Simulation summary

At the LDA level, indium fluoride (space group R3̄c) (-1.5% biaxial strain in the (0001) plane) shows a theoretical widest gap near the Fermi level of 3.955 eV and a theoretical gap between filled and empty levels of 3.955 eV. Experimentally, unstrained InF3 (R-3c) has a band gap of 8.2 eV.

According to GGA-PBEsol, a neutral vacancy on the Sb sublattice (V_{Sb}) (site 3 of 3) in GaAl₅As₃Sb₃ (space group Cm) (24 atoms per supercell, pure elements as reference) (remark: doubtful: it relaxed to a cell whose proportions differ from the given one's by over 8%) has a defect formation energy of 3.03 eV.

At the PET-OMat-S (machine-learned potential) level, In on the Sb site (In_{Sb}) (8-fold site) in Ce₃TiSb₅ (space group P6₃/mcm) (1 in every 20 substituted) shows a substitution energy of 0.94 eV.

According to GGA-PBEsol, the (001) surface of Ra2ZrO4 (space group I4/mmm) (13.8 Å film) has a surface energy of 0.44 J/m2.

According to GGA-PBEsol, a thin film exposing the (100) face of NbW₈ (thickness ~10 Å, Mo replacing the outermost W atoms) has a work function of 4.06 eV.

According to PBE0@PBE, the (010) surface of Ca2ZrSnS6 (space group P21/c) (10.5 Å film) has a theoretical band gap of 2.52 eV.

According to PET-OMat-S (machine-learned potential), Ag₃In (space group P6₃/mmc) has a volume of 19.0 Å³/atom. Experimentally, Ag3In (Pm-3m) has a volume of 17.79 Å³/atom (diffraction).

According to optB88-vdW, a neutral In interstitial in In5GaS8 (space group I-4) (28-atom cell) has a density of states within about 0.4 eV of the Fermi level of 0.248 states/eV per atom.

At the r²SCAN level, a neutral vacancy on the S sublattice (V_{S}) (site 2 of 3) in Ag₃GeS₄ (space group Pmn2₁) (periodic cell with 32 atoms) shows a mean outward shift of the defect site's first shell of neighbours of 0.596 Å and a largest shift of a host atom of 0.767 Å.

According to r²SCAN, the (101) face of rutile-type calcium chloride (thickness t = 13.9 Å) has an electron affinity of 1.79 eV.

At the HSE06+D3(BJ) level, Ga on the Hg site (Ga_{Hg}) (site 1 of 2) in Hg₃ZrSe₂Cl₆ (space group P2₁/c) (1 in every 6 substituted) shows a theoretical widest gap near the Fermi level of 1.678 eV, a theoretical gap between filled and empty levels of 0.753 eV, a net spin moment of the cell of 1 μB and a largest spin moment on one atom of 0.266 μB.

At the optB86b-vdW level, Nb on a lattice site (Nb_{Sb}) in rhombohedral antimony (1 in every 54 substituted) shows a density of states within about 0.4 eV of the Fermi level of 0.295 states/eV per atom.

According to optB88-vdW, a thin film exposing the (100) face of Ba₂As (thickness ~10 Å, Sr replacing the outermost Ba atoms) has a work function of 2.33 eV.

At the optB88-vdW level, Ag on the Cu site (Ag_{Cu}) in Ba₂Cu₂Cd₂S₅ (space group C2/m) (1 in every 6 substituted) (remark: doubtful: it includes the strain energy of another functional's geometry) shows a substitution energy of 0.18 eV.

According to r²SCAN, a neutral Ba vacancy in Ba2TiNbO6 (space group Fm-3m) (40-atom cell, from the pure elements) has a defect formation energy of 4.03 eV.

At the r²SCAN level, Ti substituting for Y in YWO4 (space group C2/c) (1 in 4) shows a lattice constant a of 6.794 Å, a lattice constant b of 10.92 Å, a lattice constant c of 4.993 Å, a mean distance from the doped site to its 8 nearest neighbours of 2.286 Å and a change in volume per atom of -2.498 %.

At the LDA level, neutral interstitial In (Inᵢ) in In₃Ga₃AlSb₇ (space group Cm) (42 atoms per supercell, pure elements as reference) (remark: doubtful: it includes the strain energy of another functional's geometry) shows a defect formation energy of 1.10 eV.

At the r²SCAN level, a neutral vacancy on the Te sublattice (V_{Te}) (site 3 of 3) in Ba₂GaTe₄ (space group P2₁/m) (28 atoms per supercell, pure elements as reference) (remark: doubtful) shows a defect formation energy of 0.86 eV.

According to N12, a neutral Ir vacancy in TaIrRh (space group P63/mmc) (36-atom cell) has a density of states within about 0.4 eV of the Fermi level of 0.614 states/eV per atom.

According to r2SCAN+SOC, the (112̄0) face of CsZnAs (space group P6̄m2) (thickness t = 10.6 Å) has a surface energy of 0.33 J/m2.

At the r²SCAN level, MnFeNi₂ (space group R3m) shows a net moment of 1.94 μB/atom.

At the HSE06 level, a neutral vacancy on the Mn sublattice (V_{Mn}) in sodium manganese trichloride (space group R3̄) (periodic cell with 30 atoms) shows a theoretical gap between filled and empty levels of 1.522 eV, a net spin moment of the cell of 23 μB and a largest spin moment on one atom of 4.588 μB.

According to GGA-PBEsol, the (101) face of rutile iridium oxide (thickness t = 12.9 Å) has a work function of 5.26 eV.

At the GAM level, the (112̄0) face of CoPt₃Ni₃ (space group R3m) (thickness t = 6.6 Å) shows a density of states within about 0.2 eV of the Fermi level of 1.479 states/eV per atom, a spin polarisation near the Fermi level of -68.36 % and a largest spin moment on one atom of 2.090 μB.